[DFT (PBEsol)] Ca2Pd3Sb (#194): elastic constant C33 = 178.7 GPa, elastic constant C44 = 29.92 GPa, Poisson's ratio (Hill average) = 0.314, longitudinal speed of sound in a polycrystal = 4.561 km/s, transverse speed of sound in a polycrystal = 2.374 km/s, elastic Debye temperature = 293.7 K
[HSE06 hybrid DFT] EuVO4 (I41/a), (001) surface, 11.3 Å film: largest spin moment on one atom = 5.963 μB
[r2SCAN meta-GGA] V5B2P (I4/mcm), neutral V vacancy (14-fold site), 32-atom cell: density of states within about 0.4 eV of the Fermi level = 0.477 states/eV per atom
[DFT (PBEsol)] BaZrP2 (#166): energy of formation = -1.20 eV per atom
[HISS] Rb2MnI6 (Fm-3m), (111) surface, 12.8 Å film: net moment = 0.33 μB per atom
[HSE06 hybrid DFT] CrCo5Ga4 (#123), (110) facet, 8.0 Å thick film: density of states within about 0.2 eV of the Fermi level = 0.219 states/eV per atom, spin polarisation near the Fermi level = 19.33 %, largest spin moment on one atom = 2.966 μB
[HSE06 hybrid DFT] BaPb3SeS3 (#139): volume = 28.9 Å³ per atom
[optB88-vdW] Hf2IrRhAs2 (P-4m2): energy of mixing from HfRhAs and HfIrAs in the F-43m structure = 0.203 meV/atom
[HSE06 hybrid DFT] braggite (PdPt3S4), neutral Pd-on-S antisite defect (Pd_S), 32-atom supercell: calculated widest gap near the Fermi level = 0.944 eV, calculated gap between filled and empty levels = 0.944 eV
[PBEsol+DMFT] hexagonal CdSe, Nb-on-Cd substitution (Nb_Cd), 12.5% Nb substitution: largest lasting moment of a d shell in the paramagnet = 2.288 μB, largest instantaneous moment of a d shell = 2.594 μB
[r²SCAN+D3(BJ)] ZrS2 (#166): hole mass (harmonic mean over directions) = 0.795 m_e
[DFT (PBEsol)] TaWMo2 (#44), (010) facet, 9.0 Å thick film: density of states within about 0.2 eV of the Fermi level = 0.688 states/eV per atom
[MACE-MPA-0 (machine-learned potential)] Gd2SCl4 (#15): volume = 24.4 Å³ per atom
[DFT-LDA] ZnV2O4 (I41/amd) (remark: not the ground state): density of states within about 0.4 eV of the Fermi level = 0.750 states/eV per atom, spin polarisation near the Fermi level = 49.82 %, largest spin moment on one atom = 1.415 μB [expt.: ordered moment 0.65 μB (for V, 1.8 K, neutron powder diffraction)]
[MS-PBEl] RhSn2, (101) film, about 11 Å thick, with Pb for the outermost Sn: density of states within about 0.2 eV of the Fermi level = 0.554 states/eV per atom
[r2SCAN meta-GGA] Fe3Ga2SiGe3 (Cmcm): volume = 13.2 Å³ per atom
[DFT (PBEsol)] ZrTaSi (#139) (remark: without LO-TO splitting): top optical phonon = 355 cm⁻¹
[HSE06+D3(BJ)] AsOF (Pna21), neutral F vacancy, 24-atom cell: calculated gap between filled and empty levels = 2.435 eV, net spin moment of the cell = 1 μB, largest spin moment on one atom = 0.413 μB
[r2SCAN meta-GGA] LaAg3Al (#107): energy of formation = -0.24 eV per atom
[r2SCAN meta-GGA] TlCu2InCl6 (#148), Ti-on-In substitution (Ti_In), on 1 of 4 sublattice sites: net spin moment of the cell = 1 μB, largest spin moment on one atom = 0.947 μB
[HSE06 hybrid DFT] ordered Pb5MgTe2.5Se3S0.5 (#107): calculated band gap = 0.55 eV
[r2SCAN meta-GGA] Sc3Zr, (0001)-oriented film, thickness ≈ 8 Å: work function = 3.87 eV
[DFT (PBEsol)] Fe3Co (#12), Cu-on-Fe substitution (Cu_Fe) (site 2 of 3), on 1 of 24 sublattice sites: density of states within about 0.4 eV of the Fermi level = 0.782 states/eV per atom, spin polarisation near the Fermi level = -0.73 %, net spin moment of the cell = 69.39 μB, largest spin moment on one atom = 2.587 μB
[r2SCAN meta-GGA] stannite-type Cu2HgSnTe4, Bi-on-Hg substitution (Bi_Hg), on 1 of 4 sublattice sites: substitution energy = 1.07 eV
[HSE06 hybrid DFT] HgZn2O3 (#43), (010) facet, 15.3 Å thick film: calculated band gap = 1.47 eV
[r2SCAN meta-GGA] NiAl2O4 (#141), Hf-on-Ni substitution (Hf_Ni), on 1 of 4 sublattice sites (remark: doubtful: the cells may be in different spin or electronic states, so their differences needn't come from the stated change): substitution energy = -4.13 eV
[DFT (PBEsol)] CoNi2Sn4 (C2/m): elastic Debye temperature = 320.6 K
[HSE06 hybrid DFT] MgHf2Zr (#99), (110) facet, 4.4 Å thick film: work function = 3.67 eV
[r²SCAN+rVV10] CdO (#223), (111) facet, 3.6 Å thick film: ionization potential = 6.06 eV
[HSE06 hybrid DFT] Sn3PtSSe7 (#1), Cl-on-Se substitution (Cl_Se) (site 7 of 7), on 1 of 14 sublattice sites (remark: doubtful: it includes the strain energy of another functional's geometry): substitution energy = -0.30 eV
[r2SCAN meta-GGA] Ta3Mo4Cr (#123): density of states within about 0.2 eV of the Fermi level = 0.499 states/eV per atom
[SG4] Yb2Au2Pb (#127), As-on-Pb substitution (As_Pb), on 1 of 6 sublattice sites (remark: doubtful: it includes the strain energy of another functional's geometry): substitution energy = -0.23 eV